* SnGeS2 (space group Cm): rSCAN (remark: doubtful: it relaxed to a cell whose proportions differ from the given one's by over 8%) computed band gap 0.37 eV
* GeTiO3 (space group R-3), -3% biaxial strain in the (0001) plane: HSEsol computed band gap 1.87 eV
* Cd2Bi (space group P63/mmc), at 3 GPa: PBE+SOC computed band gap 0.00 eV
* La2AgCuGe4 (space group P-4m2): PBEsol computed band gap 0.00 eV
* Zn2InAl3O8 (space group Cm), -4.5% biaxial strain in the (010) plane: PBE0+D3(BJ) computed band gap 4.85 eV
* IrRhPt6 (space group P-6m2), -3.6% biaxial strain in the (0001) plane: r²SCAN+D3(BJ)+SOC computed band gap 0.00 eV
* Sn4S2TeSe (space group Pm), -1.2% biaxial strain in the (001) plane: HSE06@PBE (remark: doubtful: the step to a band edge, which was taken from another method's bands, may not hold here) computed band gap 0.75 eV
* YSc2Ga3N6 (space group Cm): PBEsol computed band gap 1.40 eV
* K2ClBr (space group P4/mmm): LAK computed band gap 5.23 eV
* PbHfO3 (space group I4/m): mBJ computed band gap 3.50 eV [experiment: PbHfO3 (perovskite, Pbam): band gap 3.4 eV (optical measurement)]
* beta-Si3N4 (space group P63/m), -0.8% biaxial strain in the (0001) plane: GFN1-xTB (tight binding) computed band gap 5.07 eV [experiment: unstrained Si3N4 (amorphous): band gap 5.0 eV (298 K)]
* YTaO4 (space group P-4m2), on the lattice of TiTaO4: PBEsol computed band gap 2.02 eV [experiment: unstrained YTaO4 (phase not stated): optical gap 5.1 eV (absorbance spectrum)]